First-principles data

Within r2SCAN, orthorhombic SrTcO3 (Imma) is found to have a theoretical minimum direct band gap of 1.40 eV. The (131) surface of Lu2Sc4SiS5 (C2/m) was studied in r2SCAN, where its surface energy equals 0.7 J/m². rhombohedral Cu4Hf3O8 (R-3m) was studied in r2SCAN+U, where its net magnetic moment μ equals 0.0 μB per atom. When V3B4 (Immm) is measured, the volume is 8.52 Å³/atom (diffraction). Within r2SCAN, orthorhombic V3B4 (Immm) is found to have a cell volume per atom of 8 Å³/atom. Within the bands' velocities (r2SCAN, with PBEsol's spin-orbit correction), orthorhombic ZrPd2Pt (Cmcm) (spin-orbit: if heavy) is found to have a ħω_p (r2SCAN, incl. any SOC correction) of 3.11 eV. Within r2SCAN, hexagonal Sc2ReTc3 (P63/mmc) is found to have a cell volume per atom of 17 Å³/atom. Within r2SCAN+rVV10, tetragonal Si3C2 (I41/amd) is found to have a width of the spectral range with hyperbolic behavior of 0.38 eV, a CIELAB chroma C*ab of 24, a L* of 59, an a* (CIE 1976 L*a*b*) of 9, a yellowness (b*) of 22 and a lowest plasma energy ħω_p over all polarisations of 2.72 eV. Within HSE06, on the structure from r2SCAN, PbGdFeTiO6 (Pc) is found to have an optical dielectric constant ε∞ calculated with HSE06 of 5.91. Within r2SCAN, orthorhombic AgIr3O8 (Cmmm) is found to have a cell volume per atom of 11 Å³/atom. LiAlO2 (P-4m2) was studied in a fit to the RPA's screening (on r2SCAN's bands), where its range-separation parameter of the model dielectric function equals 1.39 Å⁻¹. Within r2SCAN, hexagonal Re3CN (P63mc) is found to have a mass density of 17.40 g/cm3, an energy relative to competing phases of 65 meV atom⁻¹, an E_coh per atom of 7.02 eV/atom and a D(EF) of 0.45 per eV per atom. In the lab, Zr3Al (Pm-3m) shows a density of 5.971 g/cm³ (X-ray density). Within PBEsol, Zr3Al (Pm-3n) is found to have a mass density of 6.07 g/cm3, an energy relative to competing phases of 58 meV atom⁻¹ and a D(EF) of 1.30 per eV per atom. Within r2SCAN+D4, hexagonal GeI2 (P63/mmc) is found to have a bulk modulus B0 of 16 GPa. tetragonal Fe2RuBe2Si3 (P4/mmm) was studied in r2SCAN, where its mass density equals 6.33 g/cm3, its energy relative to competing phases equals 83 meV atom⁻¹, its E_coh per atom equals 4.98 eV/atom and its D(EF) equals 0.05 per eV per atom. Within r2SCAN's bands fitted to HSE06's (with spin-orbit coupling), orthorhombic LaAsSe (Pnma) (temperature: 600, bands: hse06, carriers: electrons, doping: 19) is found to have a band gap used in the calculation (HSE06 with spin-orbit coupling) of 0.91 eV. hexagonal Ba5AgP3 (P63/mcm) was studied in r2SCAN, where its net magnetic moment μ equals 0.0 μB per atom. Within r2SCAN, Hf5B2CTe2 (R-3m) is found to have a formation enthalpy of -0.8 eV/atom. TaNi3 (Pmmn) was studied in r2SCAN, where its net magnetic moment μ equals 0.0 μB per atom. Within r2SCAN, Ca3Mg5Zn10 (Cc) is found to have a bulk modulus B0 of 54 GPa. brannerite CdV2O6 was studied in r2SCAN+U with the gap of HSE06, with independent particles, where its film k at 193 nm equals 1.12 and its 193 nm refractive index (RI) of the film equals 2.16. Within HSE06, orthorhombic LaY(BO3)2 (Pmn21) is found to have a cell volume per atom of 12 Å³/atom. In experiments on CoAl (Pm-3m), the Young's modulus is 300 GPa. Within r2SCAN, CsCl-type CoAl is found to have a modulus of rigidity of 137 GPa and a modulus of elasticity in tension of 327 GPa. triclinic SrPbCu4O4 (P-1) was studied in r2SCAN+U, where its mass density equals 6.75 g/cm3 and its energy relative to competing phases equals 23 meV atom⁻¹. rhombohedral ordered In1.5Ga0.5O3 (R3) (carriers: electrons) was studied in a model fitted to full electron-phonon transport (PBEsol, on bands fitted to HSE06's), where its optimal orientation-averaged n-type S²σ from a model fitted to full e-ph matrix elements equals 4.8 μW/(cm K²). tetragonal NaBa4Be2Zr2B6O18ICl2 (P42nm) was studied in r2SCAN, where its bulk modulus B0 equals 55 GPa. Within r2SCAN+rVV10, harmonic, stannite-type Cu2ZnSiTe4 is found to have a min. cell-doubling phonon freq. (r2SCAN, imaginary as negative) of 39 cm⁻¹, a r2SCAN wavenumber of the highest optical mode at Γ excluding the non-analytical term of 352 cm⁻¹, a lowest zone-centre optical mode frequency calculated with r2SCAN (negative if imaginary) of 55 cm⁻¹, a mean vibrational frequency from the r²SCAN functional of 149 cm⁻¹, an E_ZPE (r2SCAN) of 27.7 meV atom⁻¹ and an upper bound over lower bound of the lowest forbidden phonon frequency range (DFT-r2SCAN, 1 if there is none) of 1.71. the trigonal CoPd2Be15 (10-10) surface (P3m1) (ISPIN = 1) was studied in r2SCAN, where its surface energy equals 2.5 J/m². Within r2SCAN, the (211) surface of HfPtZn2 (Fm-3m) is found to have a surface energy of 1.4 J/m². Within r2SCAN+rVV10, the rhombohedral PbYBiZrO6 (01-12) surface (R3) is found to have a surface energy of 1.0 J/m². Within r2SCAN+U, Tl3MoF6 (P21/c) (remark: the magnetic order is undecided) is found to have a net magnetic moment μ of 0.3 μB per atom. Within r2SCAN, tetragonal Mn8FeGe7N16 (P-4) is found to have a bulk modulus B0 of 167 GPa. PaRuGe (Cmcm) was studied in r2SCAN, where its net magnetic moment μ equals 0.0 μB per atom.